{"compound": "MnFe2O4", "space_group": "I-4", "method": "r2SCAN+U", "density [g/cm³]": 3.93, "observed": "MnFe2O4 (spinel, Fd-3m): density = 4.87 g/cm³ (X-ray density)"}
{"compound": "WP", "space_group": "P-6m2", "system": "spin-unpolarized", "method": "r2SCAN", "bulk modulus [GPa]": 255}
{"compound": "SbAs2", "space_group": "P-3m1", "method": "r2SCAN", "volume [Å³/atom]": 26}
{"compound": "NaCrS2", "space_group": "Fd-3m", "method": "PBE", "volume [Å³/atom]": 18, "observed": "NaCrS2 (R-3m): volume = 17.67 Å³/atom (4 K, diffraction)"}
{"compound": "Ba2O(O2)", "space_group": "P-6m2", "method": "r2SCAN", "energy of formation [eV/atom]": -2.2}
{"compound": "CaAlSiO4F", "space_group": "C2/c", "method": "r2SCAN", "density [g/cm³]": 3.44, "energy above competing phases [meV/atom]": -2, "cohesive energy [eV/atom]": 6.26}
{"compound": "GeO2", "space_group": "I-43m", "method": "PBE", "volume [Å³/atom]": 21, "observed": "GeO2 (P42/mnm): volume = 9.21 Å³/atom (diffraction)"}
{"compound": "ilmenite-type MnGeO3", "space_group": "R-3", "method": "r2SCAN", "largest atomic moment [μB]": 4.10, "magnetisation [T]": 0.00, "lead of parallel spins over the best other order [meV per magnetic atom]": -59, "observed": "ordered moment = 4.6 μB (for Mn, at 4.2 K, by neutron diffraction, on a powder)"}
{"compound": "Rb2TcBr6", "space_group": "Fm-3m", "method": "r2SCAN", "largest atomic moment [μB]": 2.22, "magnetisation [T]": 0.00, "lead of parallel spins over the best other order [meV per magnetic atom]": -9}
{"compound": "Ag3Co2F7", "space_group": "Cm", "method": "r2SCAN+U", "volume [Å³/atom]": 13}
{"compound": "LiBaVO4", "space_group": "Cc", "method": "r2SCAN+rVV10", "net moment [μB/atom]": 0.0}
{"compound": "RbLuSe2", "space_group": "R-3m", "method": "HSEsol", "volume [Å³/atom]": 29, "observed": "volume = 29.06 Å³/atom (153 K, diffraction)"}
{"compound": "beta-Cu2HgI4", "method": "r2SCAN+rVV10", "density [g/cm³]": 6.17, "energy above competing phases [meV/atom]": 5, "cohesive energy [eV/atom]": 2.36, "observed": "density = 6.116 g/cm³ (tetragonal (red))"}
{"compound": "RbAuBr4", "space_group": "P2_1/c", "method": "HSE06", "calculated band gap [eV]": 2.4}
{"compound": "Os2B3", "space_group": "P6_3/mmc", "method": "PBE", "bulk modulus [GPa]": 339, "observed": "bulk modulus = 402 GPa (295 K, energy-dispersive XRD in a Paris-Edinburgh cell to 5.4 GPa)"}
{"compound": "Tl2Sb2S", "space_group": "R3m", "method": "r2SCAN+rVV10", "volume [Å³/atom]": 31}
{"compound": "LiVO(PO4)", "space_group": "P1", "method": "r2SCAN+U", "density [g/cm³]": 3.32}
{"compound": "CsLaCe2Br10", "space_group": "I4/mmm", "method": "r2SCAN+U", "volume [Å³/atom]": 33}
{"compound": "PbO", "space_group": "P2_13", "method": "HSE06", "calculated least direct gap [eV]": 3.13, "observed": "PbO (P4/nmm): smallest direct gap = 2.84 eV (300 K, optical absorption)"}
{"compound": "Hf2Ta2O9", "space_group": "P-1", "method": "PBE", "net moment [μB/atom]": 0.0}
{"compound": "BaNdCuSe3", "space_group": "Cmcm", "method": "PBE", "volume [Å³/atom]": 28}
{"compound": "UTa3C2N2", "space_group": "P-3m1", "method": "r2SCAN", "density [g/cm³]": 14.73, "energy above competing phases [meV/atom]": 52, "cohesive energy [eV/atom]": 7.81, "states at Fermi level [per eV per atom]": 0.18}
{"compound": "Rb3Mn4F12", "space_group": "P4/mmm", "method": "r2SCAN", "energy of formation [eV/atom]": -3.0}
{"compound": "Li2Zn(CO3)2", "space_group": "R-3", "method": "r2SCAN", "energy of formation [eV/atom]": -1.8}
{"compound": "NaZnP", "space_group": "P4/nmm", "method": "a fit to the RPA's screening (on r2SCAN's bands)", "inverse range of the screening [Å⁻¹]": 1.19}
{"compound": "Na3Lu3Te2O12", "space_group": "P1", "method": "HSE06", "volume [Å³/atom]": 12}
{"compound": "Lu4Hf3N4S6", "space_group": "Pm", "method": "PBEsol", "calculated least direct gap [eV]": 0.57}
{"compound": "MgFeGa2", "space_group": "Pnma", "method": "r2SCAN", "largest atomic moment [μB]": 1.99, "magnetisation [T]": 0.00, "size of the spin polarisation at Fermi level [%]": 0.0, "lead of parallel spins over the best other order [meV per magnetic atom]": -140}
{"compound": "CeRhAs", "space_group": "P6_3mc", "method": "r2SCAN", "bulk modulus [GPa]": 124, "observed": "CeRhAs (Pnma): bulk modulus = 70 GPa (250 K, synchrotron powder XRD in a diamond anvil cell to 2.5 GPa)"}
{"compound": "GaCl3", "space_group": "C2/m", "method": "rev-vdW-DF2", "calculated least direct gap [eV]": 3.86}
{"compound": "Cr2TeO6", "space_group": "P2_12_12", "method": "r2SCAN+U", "energy of formation [eV/atom]": -1.9}
{"compound": "Li4BO2I3", "space_group": "Cm", "method": "PBE", "density [g/cm³]": 2.98, "energy above competing phases [meV/atom]": 52, "cohesive energy [eV/atom]": 3.93}